Computed values

| Formula | Symmetry | Case | experimental value | Theory | Remark | Result |
|---|---|---|---|---|---|---|
| Mg2CdZnTe4 | Cm, No. 8 | -0.75% axial strain in the [010] direction | - | r2SCAN | - | lowest zone-center optical phonon frequency (negative if imaginary) 35.52 cm-1; mean electronic dielectric constant ε_∞ 6.120; n_avg (long-wavelength limit, mean over directions) 2.474 |
| 1T-NbTe2 | P-3m1 | -1.5% uniaxial strain along [1-100] | - | BEEF-vdW | - | N(E) within ~0.2 eV of E_F 0.716 states/eV per atom; average Fermi velocity 4.070 10⁵ m/s; strain energy E_s 1.706 meV atom⁻¹; uniaxial normal stress (compression negative) -1.233 GPa |
| Si4GeSn3 | Pmm2, No. 25 | biaxially strained by -0.8% in the (010) plane | - | PBEsol | - | average volume per atom 25.0 A^3/atom |
| HfTi5N6 | P-6m2, No. 187 | - | - | HSE06 | - | theoretical band gap 0.00 eV |
| GeB | Iba2, No. 45 | with the lattice vectors of GeC | - | HSE06 | - | theoretical band gap 0.00 eV |
| Ca2SnGeSe4 | P2/m | -1.5% biaxial strain in the (001) plane | - | AK13 | - | mean electronic dielectric constant ε_∞ 8.330; n_avg (long-wavelength limit, mean over directions) 2.886 |
| BaAuAgSnGe | C2 | - | - | r2SCAN | - | average volume per atom 24.8 A^3/atom |
| LiTiNO | Pmmn, No. 59 | - | - | PBEsol | - | hole effective mass (harmonic mean over directions) 0.374 m₀; shear modulus (VRH average) 111.7 GPa; E_VRH 269.9 GPa; isotropic Poisson ratio (VRH) 0.208; longitudinal sound velocity v_l (polycrystalline) 8.789 km s⁻¹ |
| TiPt6Pd | P4/mmm | +1% biaxial strain in the (001) plane | - | mTASK | - | theoretical band gap 0.00 eV |
| CsNaLiSb | R3m | - | - | PBEsol | without LO-TO splitting | maximum zone-center phonon frequency (no LO-TO splitting) 295 cm-1 |
| LuPd2Ag | P4/mmm, No. 123 | with the lattice vectors of ScPd2Ag | - | r2SCAN | - | N(E) within ~0.2 eV of E_F 0.408 states/eV per atom; average Fermi velocity 2.835 10⁵ m/s |
| NiAs-type AlAs | P6_3/mmc, No. 194 | biaxially strained by -2.4% in the (0001) plane | unstrained AlAs (F-43m): volume 22.67 Å³/atom (diffraction) | SCAN | - | average volume per atom 17.5 A^3/atom |